Calculated properties

Task: estimate the HSE06 result for orthorhombic ordered In0.5Al0.5As in Pna2_1, #33.
Answer: calculated minimum vertical gap between the valence and conduction bands 1.60 eV

Q: What does HSE06 give for tetradymite-type Sb2Te2Se in R-3m, #166?
A: The calculated minimum vertical gap between the valence and conduction bands is 0.35 eV.
As measured, it has a band gap of 0.34 eV (296 K, optical transmission).